Formula & Space group & Case & Functional & Remark & Result & lab value \\
\hline
zirconium ditelluride (ZrTe$_{2}$) & P$\bar{3}$m1, #164 & - & PBE+rVV10L & doubtful: it includes the strain energy of another functional's geometry & E$_{form}$ -0.87 eV atom⁻¹ & formation enthalpy = -294.1 kJ/mol (powder, 298.15 K, fluorine combustion calorimetry) \\
scandium oxide (Sc$_{2}$O$_{3}$) & C2/m, #12 & (100) face, 5.6-Å-thick slab & GGA-PBEsol & - & IP 6.39 eV & - \\
rock-salt TiN & Fm-3m & (001) surface, 8.4 Å film & r²SCAN & - & computed electronic band gap 0.00 eV & bulk TiN (rock-salt (B1), Fm-3m): band gap = 0 eV (a metal, no gap) \\
bismuth oxyselenide (Bi$_{2}$O$_{2}$Se) & I4/mmm, #139 & - & PBE0@PBE & - & computed max. energy gap near E$_{F}$ 1.844 eV; computed gap between the highest occupied and lowest unoccupied levels 1.844 eV & - \\
Al2AsP & P3m1 & (11-20) surface, 9.8 Å film & HSE06@PBE & - & IP 5.95 eV & - \\
zinc-blende AlP & F-43m & - & SevenNet-l3i5 (machine-learned potential) & - & atomic volume 20.8 Å^3/atom & - \\
Ga$_{6}$P$_{5}$As & Pm, #6 & aluminum-for-gallium substitution (site 3 of 6), on 1 of 12 sublattice sites & GGA-PBE & - & computed gap between the highest occupied and lowest unoccupied levels 1.324 eV & - \\
EuPd$_{2}$Si$_{2}$ & I4/mmm, #139 & - & PW91 & doubtful & average DOS within approximately ±0.2 eV of the Fermi level 0.683 states/eV per atom; degree of spin polarisation around E$_{F}$ 2.21 % & - \\
Na$_{7}$Al$_{3}$O$_{8}$ & P$\bar{1}$, #2 & neutral aluminum monovacancy (site 1 of 3), supercell of 36 atoms & r²SCAN+rVV10 & - & net spin magnetic moment per cell 3 μ_B; maximum site-projected spin moment 0.846 μ_B & - \\
PtNiSi2 & - & (110) film, about 9 Å thick, with Co for the outermost Ni & GGA-PBEsol & - & average DOS within approximately ±0.2 eV of the Fermi level 0.406 states/eV per atom & - \\
Ca$_{6}$As$_{3}$BrCl$_{2}$ & P31m, #157 & - & PET-OMat-S (machine-learned potential) & - & E$_{form}$ -1.66 eV atom⁻¹ & - \\
hafnium silicate (HfSiO$_{4}$) & P6$_{3}$mc, #186 & - & revTPSS & - & E$_{form}$ -3.04 eV atom⁻¹ & HfSiO4 (I41/amd): formation enthalpy = -2050 kJ/mol (powder, 298 K, drop solution calorimetry) \\